formula, space group, case, method, remark, net magnetic moment μ [Bohr magnetons per atom], expt.
RuNi₂Al, Fm3̄m, -, PBEsol, -, 0.27, -
LiFeAlF₆, P321, -, PBE+U, -, 0.44, -
LiCo2Sn, Fm-3m, on the lattice of LiPd2Sn, PBEsol, -, 0.00, -
Mn₅NiSnGe, Amm2, -1.5% [001] uniaxial strain, r2SCAN, -, 1.89, -
HgMnSi, F-43m, -, PBE, not the ground state, 1.48, -
cubic perovskite barium ruthenate, Pm3̄m, +1% [111] uniaxial strain, revPBE, doubtful, 0.34, "unstrained BaRuO3 (3C cubic perovskite, Pm-3m): saturation moment per atom 0.16 μB"
Fe₃CoTe₄, P4̄m2, "(001) biaxial strain, ε = -3%", PBE, -, 0.77, -
MnCdSn₂O₆, R3, lattice fixed to that of CaCdSn₂O₆, PBE, -, 0.50, -